1. K2NiF4-type Ba2ZrO4, substitutional Rb on the Ba site, 1 in 10: r²SCAN lattice constant a 4.201 Å, lattice constant c 13.49 Å, mean distance from the doped site to its 9 nearest neighbours 3.012 Å, change in volume per atom 0.319 %
2. Mg2Au3Ag3 (Immm): r²SCAN lattice constant a 4.775 Å, lattice constant b 4.780 Å, lattice constant c 12.28 Å
3. Cs2AgNbS4 (Fddd): HSE06 lattice constant a 6.003 Å, lattice constant b 14.47 Å, lattice constant c 25.09 Å, density 3.626 g/cm³, mean distance to the nearest neighbour 2.651 Å, shortest distance between two atoms 2.284 Å; vs lab value: a = 5.947, b = 14.09, c = 24.605 Å (diffraction, on the paper's own axes)
4. stannite Cu2HgSiTe4: r²SCAN lattice constant a 6.146 Å, lattice constant c 11.86 Å; vs lab value: a = 6.092, c = 11.831 Å (tetragonal)
5. L12 Ni3Ge (Pm-3m), substitutional Sb on the Ni site, 4.17% Sb: r²SCAN lattice constant a 3.575 Å, mean distance from the doped site to its 12 nearest neighbours 2.611 Å, change in volume per atom 3.613 %
6. Co3Ni3Cu (R3m), substitutional Fe on the Co site (next to 9 Co and 3 Cu), 8.33% Fe: PBEsol lattice constant a 2.454 Å, lattice constant c 42.38 Å, mean distance from the doped site to its 12 nearest neighbours 2.467 Å, change in volume per atom 0.041 %
7. YbMgSn (P-62m): r²SCAN lattice constant a 7.571 Å, lattice constant c 4.677 Å, density 6.781 g/cm³, mean distance to the nearest neighbour 3.029 Å, shortest distance between two atoms 2.915 Å; vs lab value: a = 7.645, c = 4.696 Å (powder X-ray diffraction)
8. CrIr3 (P63/mmc): r²SCAN lattice constant a 5.411 Å, lattice constant c 4.314 Å, density 19.08 g/cm³, mean distance to the nearest neighbour 2.656 Å, shortest distance between two atoms 2.656 Å
9. Ti4Ta3NbC8 (P-1), substitutional B on the C site (site 4 of 4), 1 in 16: r²SCAN lattice constant a 3.122 Å, lattice constant b 5.408 Å, lattice constant c 10.32 Å, mean distance from the doped site to its 6 nearest neighbours 2.226 Å, change in volume per atom 0.584 %
10. AgZn5Ga4 (R-3m): r²SCAN lattice constant a 2.985 Å, lattice constant c 62.13 Å
11. CuH6N2Br (C2/c), substitutional Te on the Br site, 16.7% Te: r²SCAN+D3(BJ) lattice constant a 6.327 Å, lattice constant b 13.03 Å, lattice constant c 5.875 Å, mean distance from the doped site to its 6 nearest neighbours 2.635 Å, change in volume per atom -0.617 %
12. MoIr3 (P63/mmc), substitutional Mn on the Ir site, 1 in 18: r²SCAN lattice constant a 5.483 Å, lattice constant c 4.374 Å, mean distance from the doped site to its 12 nearest neighbours 2.688 Å, change in volume per atom -0.939 %